First-principles data

gamma-caesium lead iodide [No. 62] | r2SCAN+rVV10 | V/N: 44 Å^3/atom; vs measured: volume 44.39 Å³/atom (293 K, diffraction)
WO3 [P-421m] | r2SCAN meta-GGA | V/N: 14 Å^3/atom; vs measured: WO3 (P21/c): volume 13.22 Å³/atom (diffraction)
N2S3O [No. 9], at 2 GPa | MACE-MPA-0+D3(BJ) (machine-learned potential) (remark: doubtful: it relaxed to a cell whose proportions differ from the given one's by over 8%) | V/N: 17 Å^3/atom
Sn7Ge [Cm], at 6 GPa | DFT (PBEsol) | V/N: 30 Å^3/atom
GaPtHf [No. 187] | HSE06 hybrid DFT | V/N: 17 Å^3/atom
Ta4MoC4 [I4/m] | HSE06 hybrid DFT | V/N: 12 Å^3/atom
α-yttrium dicarbide, +2% uniaxial strain along [110] | r2SCAN meta-GGA | V/N: 14 Å^3/atom; vs measured: unstrained YC2 (I4/mmm): volume 13.95 Å³/atom (diffraction)
VTi2SiC4 [P3m1] | r2SCAN+rVV10 | V/N: 12 Å^3/atom
titanite-type CaGe2O5 [No. 15], -1% biaxial strain in the (001) plane | DFT (PBEsol) | V/N: 11 Å^3/atom; vs measured: unstrained CaGe2O5 (P1): volume 11.28 Å³/atom (diffraction)
germanium(IV) fluoride [No. 217], at 6 GPa | r2SCAN+rVV10+SOC | V/N: 12 Å^3/atom; vs measured: GeF4 (I-43m) at ambient pressure: volume 16.50 Å³/atom (diffraction)
Ti2Au [I4/mmm] | DFT (PBEsol) | V/N: 17 Å^3/atom
Zn2CaSiGe [No. 63] | DFT (PBEsol) (remark: doubtful: it relaxed to a cell whose proportions differ from the given one's by over 8%) | V/N: 18 Å^3/atom
TaNi2PO7 [No. 8] | HSE06 hybrid DFT (remark: not the ground state) | V/N: 12 Å^3/atom
MnP-type PdSi [Pnma], -3.6% uniaxial strain along [001] | MS0 | V/N: 14 Å^3/atom; vs measured: unstrained PdSi (Pnma): volume 14.51 Å³/atom (diffraction)
Hg3CdO4 [No. 6], +2% biaxial strain in the (010) plane | PET-MAD-S 1.6+D3(BJ) (machine-learned potential) | V/N: 15 Å^3/atom
Cu2Sc2S2TeSe [No. 8] | HSE06 hybrid DFT | V/N: 21 Å^3/atom
AlIn5P4Sb2 [No. 156] | r2SCAN+D3(BJ)-ATM+SOC | V/N: 27 Å^3/atom
CdLiNaO2 [No. 156], -3% biaxial strain in the (11-20) plane | MACE-MPA-0 (machine-learned potential) | V/N: 12 Å^3/atom
Ag2BaSiS2Te2 [No. 5] | PBEsol+D3 | V/N: 25 Å^3/atom
Zn2CdMgS4 [No. 111], -2% biaxial strain in the (001) plane | HSE06 hybrid DFT | V/N: 22 Å^3/atom
Na2BrCl [No. 123], 1 + 1 superlattice | AM05 | V/N: 25 Å^3/atom
TiSiO4 [I-4m2] | PBEsol+U | V/N: 10 Å^3/atom
AuNi3Ca2 [No. 166] | r2SCAN+rVV10 | V/N: 16 Å^3/atom
In3Te4 [No. 166], +1% biaxial strain in the (0001) plane | r2SCAN+D3(BJ) | V/N: 31 Å^3/atom